[TASK] GeSiSe₄ (space group I4̄): theoretical band gap = 2.28 eV
[HSE06] CsMgAlP₂ (space group Cccm): theoretical band gap = 2.28 eV
[GW (G₀W₀@r2SCAN)] Ca₃MgB₈O₁₆ (space group Pc): theoretical band gap = 8.94 eV
[HSE06] MgB₄ (space group Pnma): theoretical band gap = 0.66 eV
[r2SCAN+rVV10] TlBi₃ (space group R3̄m): theoretical band gap = 0.00 eV
[r2SCAN0] Ba₂Sr(BO₃)₂ (space group C2/c): theoretical band gap = 7.11 eV
[r²SCAN] hexagonal HfRuP: theoretical band gap = 0.00 eV; vs measured: band gap 0 eV (hexagonal Fe2P type, a metal, no gap)
[r²SCAN] Cs₃ScSi₂O₆F₂ (space group P3̄m1): theoretical band gap = 5.03 eV
[HSE06] LiInSe2 (space group Pna21): theoretical band gap = 2.66 eV; vs measured: band gap 2.8 eV (295 K, optical absorption)
[HSE06] SiO₂ (space group Ia3̄d): theoretical band gap = 7.59 eV; vs measured: SiO2 (α-quartz, P3121): band gap 8.9 eV
[HSE06] CdGa₄As₂Se₄ (space group C222): theoretical band gap = 1.56 eV
[r²SCAN] CdZnSb₃As (space group P4₁): theoretical band gap = 0.82 eV
[HSE06] Zn₂Al₂SnAs₄Se (space group I4̄m2): theoretical band gap = 0.81 eV
[r2SCAN+rVV10] Mg₄HgZn₃Te₈ (space group P4̄): theoretical band gap = 1.98 eV
[HSE06+D3] WMo₃S₈ (space group P6₃/mmc): theoretical band gap = 1.33 eV
[HSE06] Be₃Al₂SiS₈ (space group P4̄): theoretical band gap = 3.69 eV
[HSE06] GeSiB2As4O13 (space group P21): theoretical band gap = 5.81 eV
[r²SCAN] NaHg₅ (space group Immm): theoretical band gap = 0.00 eV
[r2SCAN+rVV10] Ba₂Y₉P₈ (space group R3̄m): theoretical band gap = 0.00 eV
[HSE06] CdInGeAsSeCl₂ (space group P3̄m1): theoretical band gap = 1.40 eV
[PBEsol] Li2Si13C13 (space group R3m): theoretical band gap = 1.11 eV
[HSE06] Ge3Si (space group Pmc21): theoretical band gap = 0.63 eV
[HSE06+D3] RbInBr2 (space group Pnma): theoretical band gap = 1.48 eV
[HSE06] MgZn₂As₂ (space group P4₂/nmc): theoretical band gap = 1.28 eV